Computed values

compound; symmetry; case; method; remark; result; measured
tetragonal Cs5P5Se12; P-4, #81; structure from r2SCAN with the rVV10 vdW correction; r2SCAN with spin-orbit coupling; -; calculated bandgap 1.72 eV; optical gap 2.17 eV (approximate absorption edge)
Fe2P-type Pd2Si; -; -; r2SCAN-L; -; mean atomic volume 14.4 Å3/atom; volume 13.94 Å³/atom (diffraction)
orthorhombic Cs2Ge3Se8Zn; P212121, #19; -; r2SCAN; -; enthalpy of formation -0.77 eV atom⁻¹; -
hexagonal Cs2O12TeW3; P63, #173; -; MS2; -; enthalpy of formation -2.05 eV atom⁻¹; -
antifluorite Mg2Pb; -; -; B3LYP; -; enthalpy of formation -0.27 eV atom⁻¹; formation enthalpy -12.5 kcal/mol (298 K)
monoclinic NiO4W; P2/c, #13; -; revPBE+D3; "D3 may have made this false; of the electrons alone, at long wavelengths"; "refraction index 2.87; birefringence 0.189"; -
Na7Co2O6; C2/c; -; HSE06+D3; -; enthalpy of formation -1.46 eV atom⁻¹; -
A15 Nb3Ge; Pm-3n; -; rev-vdW-DF2; -; mean atomic volume 16.9 Å3/atom; volume 17.25 Å³/atom (diffraction)